DFT results

crystal, symmetry, theory, remark, calculated energy gap [eV], expt.
CsRbK2ZnP2, "R3m, rhombohedral", PBEsol+U, -, 0.79, -
InGa2Zn, Pmmm, HSE06, -, 0.00, -
BaSeO3 (barium selenite), "P2_1/m, monoclinic", LAK, -, 4.41, -
Nb3Mo, "Fm-3m, cubic", LDA, -, 0.00, -
InGaN2, I-42d, r2SCAN0, -, 2.38, "In0.5Ga0.5N (alloy, wurtzite, P63mc): band gap = 1.75 eV (film, 295 K, optical absorption)"
AgTi4, I4/mmm, HISS, -, 0.00, -
GaAl3AsSb3, "P3m1, trigonal", HISS+SOC, -, 0.26, -
HfFeIrIn, "F-43m, cubic", HSE06, doubtful, 0.84, -